crystal	symmetry	system	method	remark	result	expt.
orthorhombic InBa<sub>4</sub>SbO<sub>8</sub>	Cmmm	-	r2SCAN meta-GGA	-	elongation of the equilibrium shape 1; flatness of the equilibrium shape 1.466; share of the equilibrium shape on its main form of face 41 %; mean surface energy of the equilibrium shape 0.80 J/m²; formation energy of a 5 nm particle -2.451 eV per atom; sphericity of the equilibrium shape 0.88	-
dolomite-type BaTiB<sub>2</sub>O<sub>6</sub> (10-14) surface	-	-	r2SCAN meta-GGA	-	surface energy 0.64 J/m²	-
rosiaite-type MnSb<sub>2</sub>O<sub>6</sub>	-	-	r²SCAN (on a learned potential's structures, which DFT didn't relax again where its forces were small, with any size correction from that potential's own relaxations)	here with no correction for the supercell's size	migration barrier for O by vacancies along the easiest path 1.33 eV	-
cubic TaCu<sub>3</sub>Te<sub>4</sub>	P-43m	V<sub>Te</sub><sup>0</sup> defect, Te-rich	HSE06 hybrid DFT	-	formation energy 3.76 eV	-
hexagonal Au<sub>3</sub>La (11-20) surface	P6<sub>3</sub>/mmc	-	r2SCAN meta-GGA	-	surface energy 0.75 J/m²	-
SmNiSi3	I4mm	-	r2SCAN meta-GGA	-	mean energy of a set of vacancies 1.17 eV	-
orthorhombic Sn<sub>4</sub>Rb<sub>3</sub> (001) surface	Immm	-	r2SCAN meta-GGA	-	work function 1.98 eV	-
tetragonal SnLi<sub>2</sub>SiS<sub>4</sub>	I-42m	-	HSE06 hybrid DFT	-	calculated least direct gap 2.61 eV; calculated band gap with spin-orbit coupling 2.36 eV; density 3.03 g/cm³; energy above competing phases 31 meV/atom	-
orthorhombic Hf<sub>4</sub>YN<sub>6</sub>	Cmcm	-	r2SCAN meta-GGA	-	shear modulus 141 GPa; Young's modulus 350 GPa	-
Sc4SnO	C2/c	(20-1) surface	r2SCAN meta-GGA	-	work function 3.81 eV	-
trigonal InSb<sub>2</sub>Se<sub>3</sub> (0001) surface	P-3m1	-	r²SCAN+rVV10	-	ionization potential 5.35 eV	-
orthorhombic PbPd<sub>2</sub>Ca<sub>2</sub>	Fdd2	no spin	r2SCAN meta-GGA	-	volume 23.7 Å³ per atom	-
tetragonal In<sub>2</sub>PdBaGe	I4mm	-	r2SCAN meta-GGA	-	volume 25.0 Å³ per atom	-
monoclinic Al<sub>2</sub>Li<sub>2</sub>SiO<sub>6</sub>	Cc	-	HSE06 hybrid DFT	-	calculated least direct gap 6.40 eV; density 2.73 g/cm³; energy above competing phases 148 meV/atom	-
hexagonal Cu<sub>15</sub>Ni	P-6m2	Cl<sub>i</sub> defect	r2SCAN meta-GGA	-	binding energy of one added Cl atom -3.49 eV; volume that one added Cl atom takes up 26.1 Å³; change of the cell's net moment with one Cl atom added 0.00 μB	-
FeGaAl	P4/nmm	-	r²SCAN, from the Fermi surface	-	mean plasma frequency 0.89 eV	-
triclinic AlGa<sub>14</sub>CuO<sub>24</sub>	P1	-	r2SCAN meta-GGA	-	density 5.79 g/cm³; energy above competing phases 12 meV/atom; cohesive energy 4.95 eV/atom	-
hexagonal NiGd<sub>2</sub>P<sub>2</sub>	P6<sub>3</sub>/mmc	-	r2SCAN meta-GGA	-	shear modulus 60 GPa; Young's modulus 152 GPa	-
tetragonal ZnCo<sub>5</sub>Mn<sub>4</sub> (001) surface	P4/mmm	slab: large	learned potential, on a structure that it relaxed and DFT didn't	-	adsorption energy of S by a learned potential, on a structure that it relaxed and DFT didn't -3.04 eV	-
rhombohedral Y<sub>4</sub>TeS<sub>2</sub>	R-3m	-	r²SCAN+D4	-	volume 25.4 Å³ per atom	-
hexagonal SnZnMg (21-30) surface	P6<sub>3</sub>mc	-	r2SCAN meta-GGA	-	work function 4.04 eV	-
ZrMn6GaSn5	P-6m2	-	r2SCAN meta-GGA	-	density 7.63 g/cm³; energy above competing phases 18 meV/atom; cohesive energy 3.56 eV/atom; states at Fermi level 0.57 per eV per atom	-
Fe13Ga3	Amm2	(100) surface	RPBE	-	adsorption energy of H by RPBE -0.64 eV; adsorption energy of S by RPBE -1.77 eV; adsorption energy of H less that of S by RPBE 1.13 eV	-
monoclinic CuGeSiP<sub>3</sub>	Cm	-	GGA-PBEsol	-	bulk modulus 97 GPa	-
ZrNi4Sn	F-43m	(111) surface	RPBE	-	adsorption energy of OH by RPBE -0.32 eV; adsorption energy of Cl by RPBE -1.40 eV; adsorption energy of Cl less that of OH by RPBE -1.086 eV	-
GaAl3O6	P-1	-	an optimally tuned hybrid with spin-orbit coupling	-	calculated band gap 7.26 eV	GaAl3O6 (alloy, R-3c): band gap 7.88 eV (film, XPS energy-loss onset)
orthorhombic AgSbTe	Pnma	-	r²SCAN+rVV10	-	density 6.06 g/cm³; energy above competing phases 64 meV/atom; cohesive energy 2.84 eV/atom; states at Fermi level 0.08 per eV per atom	-
gamma-In<sub>2</sub>Se<sub>3</sub>	-	-	r²SCAN+rVV10	-	density 5.36 g/cm³; energy above competing phases -20 meV/atom; cohesive energy 3.35 eV/atom	In2Se3 (phase not stated): density 5.67 g/cm³ (300 K), cohesive energy 3.05 eV per atom (heats of formation)
tetragonal MoEuO<sub>4</sub>	I4<sub>1</sub>/a	-	HSE06 hybrid DFT	-	volume 14.7 Å³ per atom	-
Sn4SbTe3	I4/mmm	-	r²SCAN+rVV10	-	volume 30.6 Å³ per atom	-
anti-K2NiF4-type Bi<sub>2</sub>Ca<sub>4</sub>O	-	Cu<sub>Ca</sub> defect	a hydrogen-like model (on r²SCAN+rVV10's band mass)	a hydrogen-like estimate	defect's acceptor level, above the valence-band top 0.01 eV; defect's deepest level, from the nearer band edge 0.01 eV	-
orthorhombic MoTi<sub>15</sub>Pb<sub>16</sub>O<sub>48</sub>	Fmm2	-	r2SCAN meta-GGA	-	volume 13.1 Å³ per atom	-